Calculated properties

Compound & Symmetry & Case & Theory & Remark & Result & measured \\
\hline
cristobalite SiO$_{2}$(001) slab & No. 92 & 7.0 Å thick film & GGA-PBE & - & calculated energy gap 3.83 eV & bulk SiO2 (amorphous, fused silica): band gap = 9.0 eV (298 K) \\
In4AlPAs4 & R3m & (11-20) surface, 4.3 Å film & r²SCAN & - & ionisation energy 5.52 eV & - \\
CuPt-ordered AlInP$_{2}$ & No. 160 & - & HSE06@PBE & - & calculated smallest direct gap 2.173 eV & Al0.5In0.5P (alloy, F-43m): smallest direct gap = 2.69 eV (film, 5 K) \\
Al$_{3}$P$_{2}$As & No. 156 & neutral Cu interstitial defect (Cu$_{i}$), supercell of 24 atoms & PBE+D3 & doubtful & total magnetization of the cell 0.187 μB; maximum atom-resolved spin moment 0.056 μB & - \\
Ge$_{2}$SnSiO$_{8}$ & No. 1 & neutral O-site vacancy (VO) (site 7 of 8), 36-atom cell, μ$_{i}$ = μ$_{i}$(pure element) & r²SCAN & - & formation enthalpy 3.64 eV & - \\
ZrHfCN & No. 123 & neutral Zr-site vacancy (VZr), 32-atom cell, μ$_{i}$ = μ$_{i}$(pure element) & PET-OMat-S (machine-learned potential) & - & formation enthalpy 5.59 eV & - \\
alpha-Ta$_{2}$C(11-20) slab & - & 4.6 Å thick film & GGA-PBEsol & - & E$_{surf}$ 3.71 J/m2 & - \\
PdNiAl3 & P3m1 & (11-20) surface, 4.1 Å film & LDA & - & average distance from each atom to its closest neighbor 2.437 Å; film thickness (nucleus to nucleus) 2.166 Å; minimum nearest-neighbour distance 2.395 Å & - \\
CaCO & I4mm & (100) surface, 9.0 Å film & GGA-PBEsol & - & vacuum work function 2.66 eV & - \\
SnCdNa$_{2}$Se$_{4}$(010) slab & No. 12 & 8.0 Å thick film & GGA-PBEsol & - & average distance from each atom to its closest neighbor 2.660 Å; film thickness (nucleus to nucleus) 6.976 Å; minimum nearest-neighbour distance 2.535 Å & - \\
Ti2SnSiO8 & I-4m2 & - & GGA-PBEsol & - & volumetric mass density 4.758 g/cm3; average distance from each atom to its closest neighbor 1.813 Å; unit-cell edge length a 6.372 Å; c-axis lattice parameter 6.368 Å; average distance between Ti and its 4 nearest neighbours 1.972 Å & - \\
HfZr2TiS4O4 & C2 & - & GW (G₀W₀@PBE) & - & calculated energy gap 1.51 eV & - \\
In$_{3}$Cd$_{3}$ZnMg & No. 1 & - & GGA-PBEsol & doubtful: the cell and its end members may not have kept one structure & alloy formation enthalpy from the Cm parent compounds Mg$_{2}$Cd$_{3}$In$_{3}$ and Zn$_{2}$Cd$_{3}$In$_{3}$ 7.949 meV atom⁻¹ & - \\
CsCl-type CsBr(110) slab & No. 221 & 9.0 Å thick film & HSE06@PBE & - & calculated smallest direct gap 4.956 eV & bulk CsBr (CsCl type, Pm-3m): band gap = 7.3 eV (mostly low-temperature values) \\
MgCd2ZnS4 & Pm & - & r2SCAN+D4 & - & G$_{VRH}$ 20.42 GPa; Young's modulus (Voigt–Reuss–Hill average) 55.44 GPa; Voigt-Reuss-Hill Poisson ratio ν$_{VRH}$ 0.357 & - \\
Mo$_{4}$Se$_{3}$Te$_{5}$ & No. 8 & neutral Mo-site vacancy (VMo) (site 4 of 4), 24-atom cell, μ$_{i}$ = μ$_{i}$(pure element) & PET-OMAD-S (machine-learned potential) & doubtful: it includes the strain energy of another functional's geometry & formation enthalpy 3.92 eV & - \\
MgSiO$_{3}$ & No. 12 & - & LDA & - & electron effective mass 0.42 m0 & - \\
ZrO$_{2}$(101) slab & No. 137 & 8.8 Å thick film & GGA-PBEsol & - & calculated smallest direct gap 3.820 eV & ZrO2 (tetragonal, P42/nmc): smallest direct gap = 5.87 eV (film, nanostructure, 5 nm layers in Al2O3 nanolaminate, Al2O3 absorption subtracted, optical transmission and reflection) \\
delafossite CuLaO$_{2}$ & No. 166 & - & HSE & - & calculated smallest direct gap 4.207 eV & - \\
Ge$_{5}$Si$_{2}$C(11-20) slab & No. 156 & 3.8 Å thick film & LDA & - & EA 4.51 eV & - \\
Ga$_{2}$SeS(110) slab & No. 31 & 10.4 Å thick film & LDA & - & ionisation energy 5.67 eV & - \\
Sn$_{2}$S$_{3}$Se & No. 46 & Se-site As (AsSe), substituted fraction x = 1/4 & PBE+D3 & doubtful & total magnetization of the cell 0.333 μB; maximum atom-resolved spin moment 0.172 μB & - \\
BPS$_{4}$ & No. 23 & P-site Ge (GeP), +2.4% equibiaxial strain parallel to (001), Ge doping level 16.7% & rev-vdW-DF2 & doubtful: the moment doesn't fit the electron count, so bands are partly filled on this k-mesh & total magnetization of the cell 0.530 μB; maximum atom-resolved spin moment 0.045 μB & - \\
AlGa$_{2}$N$_{3}$ & No. 36 & neutral N-site vacancy (VN) (site 2 of 3), supercell of 24 atoms & GGA-PBEsol & - & average outward movement of the atoms coordinating the defect site -0.064 Å; largest host-atom relaxation distance 0.086 Å & - \\